DFT results

[DFT-r2SCAN] MoAl2 (space group P6222), no spin: crystallographic density Dx = 5.46 g cm⁻³, E_coh per atom = 4.44 eV/atom, DOS(EF) = 0.637 per eV per atom
[DFT-r2SCAN] tetragonal Cu4 Hf1 O4 (space group No. 91): heat of formation = -1.52 eV/atom
[r2SCAN+rVV10] monoclinic Bi1 Ni2 (space group No. 12) (remark: the magnetic order is undecided): net magnetic moment μ = 0.36 μB/atom
[r2SCAN+U] monoclinic Fe1 Hf1 Ni1 O5 (space group No. 7): crystallographic density Dx = 6.97 g cm⁻³, formation energy with respect to competing phases = 65 meV/atom
[DFT-r2SCAN] orthorhombic Ga1 O5 Ti1 Y1 (space group No. 55): crystallographic density Dx = 5.25 g cm⁻³, E_coh per atom = 6.39 eV/atom
[r2SCAN+rVV10] α-Ga₂O₃, non-spin-polarized: crystallographic density Dx = 6.50 g cm⁻³, E_coh per atom = 5.06 eV/atom; vs expt.: Ga2O3 (C2/m): cohesive energy 4.94 eV per atom (heats of formation); Ga2O3 (α, R-3c): density 6.44 g/cm³ (X-ray density)
[r2SCAN+U] triclinic Co1 Ir1 O3 (space group No. 2): heat of formation = -1.00 eV/atom
[r2SCAN+rVV10] monoclinic Ge3 In2 Sb2 (space group No. 6), non-spin-polarized: calculated energy gap = 0.00 eV
[DFT-r2SCAN] HfO2 (space group P321): crystallographic density Dx = 9.44 g cm⁻³, E_coh per atom = 7.74 eV/atom; vs expt.: HfO2 (phase not stated): density 10.2 g/cm³, cohesive energy 7.98 eV per atom (atomization enthalpy at 298 K, from measured heats, thermochemical cycle)
[DFT-r2SCAN] tetragonal Au1 O2 Ru1 (space group No. 113): crystallographic density Dx = 10.91 g cm⁻³, formation energy with respect to competing phases = 77 meV/atom, E_coh per atom = 4.67 eV/atom, DOS(EF) = 0.37 per eV per atom
[r2SCAN+rVV10] monoclinic C3 Sr1 (space group No. 12): crystallographic density Dx = 3.87 g cm⁻³, formation energy with respect to competing phases = 63 meV/atom, E_coh per atom = 6.34 eV/atom, DOS(EF) = 0.15 per eV per atom
[r2SCAN+rVV10] marcasite-type NiSe₂ (space group No. 58): heat of formation = -0.34 eV/atom; vs expt.: NiSe2 (Pa-3): formation enthalpy -109 kJ/mol, or -0.376 eV per atom (give or take 0.044, at 298 K)
[r2SCAN+rVV10] hexagonal C1 F1 Ga1 O3 (space group No. 176): calculated direct band gap = 5.97 eV
[DFT-r2SCAN] tetragonal Al2 Cu2 Mn1 Ni1 (space group No. 123): cell volume per atom = 12.6 Å³/atom
[r2SCAN+U] rhombohedral Cr1 Li1 O6 Tc2 (space group No. 146): maximum atomic magnetic moment μ_max = 2.41 μB, saturation magnetisation μ_0M_s = 0.34 T, E(lowest non-FM order) − E(FM) = -141 meV per magnetic atom
[DFT-r2SCAN] cubic Mn4 Sb1 Ti3 (space group No. 229): maximum atomic magnetic moment μ_max = 2.84 μB, saturation magnetisation μ_0M_s = 0.58 T, unsigned degree of spin polarisation at EF = 24 %
[DFT-r2SCAN] rutile-type ZrO₂ (space group No. 136), (1 0 0) surface plane: specific surface energy = 1.33 J m⁻²; vs expt.: ZrO2 (monoclinic, P21/c): mean surface energy 2.9 J/m² (surface enthalpy, hydrated surface, averaged over facets, calorimetry on nanoparticles)
[r2SCAN+rVV10] HgSe (space group P42/mnm): crystallographic density Dx = 7.60 g cm⁻³, formation energy with respect to competing phases = 71 meV/atom, E_coh per atom = 1.91 eV/atom, DOS(EF) = 0.01 per eV per atom; vs expt.: HgSe (F-43m): cohesive energy 344 kJ/mol, or 1.78 eV per atom (heats of formation); HgSe (tiemannite, F-43m): density 8.239 g/cm³ (calculated from X-ray cell)
[DFT-r2SCAN] tetragonal Ca1 Ge2 H1 Mn2 (space group No. 123), (1 1 3) surface plane: specific surface energy = 1.08 J m⁻²
[PBEsol+DMFT at 600 K with a fixed double counting, paramagnetic] LaFe4Al8 (space group P1), double counting: fixed, kelvin: 600: instantaneous on-site magnetic moment m_inst (DMFT) = 2.45 μB
[r2SCAN+U] monoclinic Ca2 Cr1 O6 Ti1 (space group No. 14): elastic shear modulus = 110 GPa, elastic modulus = 277 GPa
[r2SCAN+rVV10] orthorhombic Al2 Co1 Se4 (space group No. 33): cell volume per atom = 23.5 Å³/atom
[DFT-r2SCAN] rhombohedral Ga1 La1 O2 (space group No. 166): crystallographic density Dx = 5.58 g cm⁻³, formation energy with respect to competing phases = 89 meV/atom, DOS(EF) = 0.10 per eV per atom
[DFT (LDA)] rhombohedral ordered Cs₀.₅Rb₀.₅Au (space group No. 166), compare: mixture: DFT-LDA atomic volume = 38.57 Å³/atom, energy of formation ΔEf (DFT-LDA) = -0.046 eV/atom